NbOCl3 (P42/mnm): theory against experiment

Lattice constant a. Measurements give 10.87 Å (diffraction). Calculations give 10.92 Å with r2SCAN+D3(BJ).

Density. In the lab it is 3.05 g/cm³. Calculations give 3.16 g/cm³ with r2SCAN+D3(BJ) and 3.17 g/cm³ with r2SCAN+rVV10.